According to PBEsol, RbNa4CuO2Se [P4/mmm] (on the lattice of KNa4CuO2Se) has a low-frequency dielectric constant of 8.3.

According to PBEsol, Cs4AuBr3 [Cmmm] (remark: doubtful) has an orientationally averaged effective hole mass (harmonic average) of 1.710 m_0.

According to rVV10, ordered Al2Se0.5S2.5 [Cm] (remark: doubtful) has an orientationally averaged effective hole mass (harmonic average) of 0.541 m_0.

At the HSE06 level, Ti2MoZr6N3 [C2/m] (ε_[010] = -2%, uniaxial) shows an electronic DOS in a window of about ±0.4 eV centered on the Fermi energy of 0.512 states/eV per atom, an E_strain of 3.272 meV per atom and a uniaxial normal stress (compression negative) of -2.873 GPa.

According to PBEsol+U+SOC, Li2MnSnSe4 [I-4] ((001) plane strained biaxially by -1.5%) has a net magnetic moment μ of 0.00 μ_B/atom.

According to HSE06, Na2AuCoO4 [Pm] has a calculated E_gap of 3.60 eV.

At the M06-SX level, ZrPt2S2Se4 [P3m1] shows a calculated E_gap of 0.33 eV.

According to HSEsol, NbV2Au9 [P-3m1] has an electronic DOS in a window of about ±0.4 eV centered on the Fermi energy of 0.445 states/eV per atom, a spin polarization around the Fermi energy of 9.56 % and a maximum local spin moment of 2.716 Bohr magnetons.

At the HSE06 level, Rb4CdP2 [R-3m] shows a calculated min. direct gap of 1.393 eV.

At the HSE06 level, Ba3ZnO [Pm-3m] (on the lattice of Ca3ZnO) shows a wavenumber of the lowest-lying optical phonon at the Brillouin zone centre (negative if imaginary) of -81.62 1/cm.

According to PBEsol, Zr6RuIn2 [P-62m] has an elastic stiffness c33 of 154.8 GPa, an elastic stiffness c44 of 46.04 GPa, a Voigt-Reuss-Hill Poisson ratio ν_VRH of 0.330, a polycrystalline longitudinal elastic wave velocity vl of 4.652 km s⁻¹, a polycrystalline transverse sound velocity of 2.342 km s⁻¹ and a θD from the mean sound velocity of 282.6 K.

According to r²SCAN+D3(BJ), SiP [P63/mmc] has an average volume per atom of 15.0 Å³ per atom. As measured, SiP (Cmc21) has a volume of 20.64 Å³/atom (293 K, diffraction).

According to optB88-vdW, Cs2CaH2F2 [I4/mmm] has a formation energy per atom of -2.16 eV atom⁻¹.

At the vdW-DF level, V2CrFe [Fm-3m] shows an average volume per atom of 12.3 Å³ per atom.

According to LDA, ZnWF6 [P312] (remark: doubtful: a missing or small moment may come from starting with too little spin, or none) has a wavenumber of the lowest-lying optical phonon at the Brillouin zone centre (negative if imaginary) of 106.8 1/cm.

At the r²SCAN level, Cs2KInBr4 [P2/m] (under 4.5 GPa) shows a wavenumber of the lowest-lying optical phonon at the Brillouin zone centre (negative if imaginary) of -28.46 1/cm, an ε∞ (isotropic average) of 3.439 and a mean long-wavelength refractive index of 1.855.

At the MS1 level, Pd3Au [I4/mmm] (under 8 GPa) shows an electronic DOS in a window of about ±0.2 eV centered on the Fermi energy of 1.369 states/eV per atom and a mean carrier speed at the Fermi energy of 2.768 10⁵ m/s.

At the AM05 level, Si5C3Sn2 [Imm2] (remark: doubtful: it includes the strain energy of another functional's geometry) shows a formation energy per atom of 0.18 eV atom⁻¹.

At the evGW0@r²SCAN level, AgInTe2 [I-42d] (-2.4% biaxial strain in the (100) plane) shows a calculated min. direct gap of 0.927 eV. In experiments on unstrained AgInTe2 (I-42d), the smallest direct gap is 1.12 eV (300 K, absorption).

At the HSE06 level, La2TiTe [R-3m] (remark: not the ground state) shows a net magnetic moment μ of 0.94 μ_B/atom.

At the PBEsol level, YAu [Cmcm] (at the lattice parameters of YPd) shows a wavenumber of the lowest-lying optical phonon at the Brillouin zone centre (negative if imaginary) of 77.05 1/cm.

At the PBEsol level, KIF2 [P63/mmc] ((10-10) plane strained biaxially by -1.5%) shows an E_strain of 1.476 meV per atom and an average in-plane stress (tensile positive) of -0.465 GPa.

According to PBEsol, ordered Cu2CdSi0.5Ge0.5S4 [Pm] has a polycrystalline longitudinal elastic wave velocity vl of 5.163 km s⁻¹, a polycrystalline transverse sound velocity of 2.564 km s⁻¹ and a θD from the mean sound velocity of 321.1 K.

At the rVV10 level, AuC2N3 [Cmcm] ((001) plane strained biaxially by -1.2%) (remark: without LO-TO splitting) shows an ω_max(Γ) of 2350 1/cm.

At the r²SCAN level, MoPt [P4/mmm] shows an average volume per atom of 15.1 Å³ per atom.

According to PBEsol, ordered HgIn0.5Al0.5I2 [P1] ((001) plane strained biaxially by +2.25%) has an average volume per atom of 38.0 Å³ per atom.

According to PBEsol, LiC2O2 [C2/m] (+2% (010) biaxial strain, out-of-plane dimension fixed) (remark: without LO-TO splitting) has an ω_max(Γ) of 1815 1/cm.

At the HSE06 level, NiLiZn5 [P4/mmm] (remark: doubtful: it includes the strain energy of another functional's geometry) shows a formation energy per atom of -0.07 eV atom⁻¹.

At the HSE06 level, CuAu-ordered AgInSe2 [P-4m2] shows a calculated E_gap of 0.75 eV. In experiments on AgInSe2 (I-42d), the band gap is 1.2 eV (polycrystal, 295 K, optical transmittance).

According to PBEsol, ordered ZnS0.8Te0.2 [R3m] (under 1.5 GPa) has a calculated min. direct gap of 0.211 eV.

According to r²SCAN+rVV10, Nb2W [I4/mmm] has an electronic DOS in a window of about ±0.2 eV centered on the Fermi energy of 0.948 states/eV per atom and a mean carrier speed at the Fermi energy of 5.450 10⁵ m/s.

At the vdW-DF2 level, In2BiSbSe4 [P2/m] ((001) plane strained biaxially by +1.6%) shows a wavenumber of the lowest-lying optical phonon at the Brillouin zone centre (negative if imaginary) of -58.17 1/cm.